DFT results

InYTe3 (Cmc2_1, no. 36); DFT-HSE06; calculated E_g (direct): 1.44 eV
tetragonal strontium nickel tungstate; r2SCANh; calculated E_g (direct): 3.97 eV; ρ: 7.02 g/cm3; formation energy ΔE_cp relative to the most competing phases: -37 meV per atom; vs expt.: band gap 3.17 eV (powder, diffuse reflectance); Sr2NiWO6 (tetragonal double perovskite, I4/m): density 6.97 g/cm³ (powder, nanostructure, 292 K, X-ray density, nanocrystalline, 49 nm crystallites, XRD Rietveld refinement)
ZnCuKTe2 (Cm, no. 8); r2SCAN+rVV10; calculated E_g (direct): 1.53 eV
HgMoO4 (mercuric molybdate) (I4_1/a, no. 88); DFT-HSE06; calculated E_g (direct): 3.18 eV
GaCd2CuTe4 (I-42m, no. 121); DFT-HSE06; calculated E_g (direct): 1.34 eV
B1 lithium chloride; DFT-HSE06; calculated E_g (direct): 7.90 eV; vs expt.: band gap 9.3 eV (NaCl structure)
anorpiment (arsenious sulfide); DFT-HSE06; calculated E_g (direct): 2.89 eV; vs expt.: As2S3 (phase not stated): smallest direct gap 2.9 eV (single crystal, 10 K, strong direct-transition edge, optical absorption)
chalcopyrite silver indium ditelluride; DFT-r2SCAN; calculated E_g (direct): 0.55 eV; vs expt.: smallest direct gap 1.12 eV (300 K, absorption)
CdMgGe2As4 (I-4, no. 82); DFT-HSE06; calculated E_g (direct): 1.11 eV
Pb4SeS3 (R-3m, no. 166); DFT-HSE06; calculated E_g (direct): 0.85 eV; calculated band-gap energy (incl. SOC): 0.33 eV
YLiAsH (P4/nmm, no. 129); DFT-HSE06; calculated E_g (direct): 1.15 eV
zincochromite (zinc chromite); DFT-HSE06; calculated E_g (direct): 4.59 eV; ρ: 5.38 g/cm3; formation energy ΔE_cp relative to the most competing phases: -85 meV per atom; vs expt.: density 5.3 g/cm³ (cubic spinel, specific gravity)
Sr2HCl2F (P4/nmm, no. 129); DFT-HSE06; calculated E_g (direct): 5.26 eV
AlSiP3 (Pnma, no. 62); DFT-HSE06; calculated E_g (direct): 1.90 eV
perovskite manganese metatitanate; DFT-HSE06; calculated E_g (direct): 2.87 eV
Ga2Si2O7 (P2_1/c, no. 14); r2SCANh; calculated E_g (direct): 5.68 eV; calculated band-gap energy (incl. SOC): 5.65 eV; ρ: 4.272 g/cm3; formation energy ΔE_cp relative to the most competing phases: 31 meV per atom
delafossite copper(I) ferrite (R-3m, no. 166); r2SCAN+U+rVV10; calculated E_g (direct): 1.51 eV
CLYC (caesium lithium yttrium chloride); DFT-HSE06; calculated E_g (direct): 6.33 eV; vs expt.: band gap 7.5 eV (estimate from optical spectroscopy)
cubic antiperovskite Mg3AsN; DFT-HSE06; calculated E_g (direct): 2.31 eV
monoclinic Cu2SiS3; DFT-HSE06; calculated E_g (direct): 2.46 eV; vs expt.: band gap 2.56 eV (powder)
GaAlSb2 (P-4m2); DFT-HSE06; calculated E_g (direct): 1.26 eV; calculated band-gap energy (incl. SOC): 0.87 eV
C4H4N8 (P2_1/c, no. 14); DFT-HSE06; calculated E_g (direct): 4.26 eV
Ti3Ba4O10 (Fmm2, no. 42); DFT-HSE06; calculated E_g (direct): 3.90 eV
MgAl2O4 (Cmcm); DFT-HSE06; calculated E_g (direct): 7.13 eV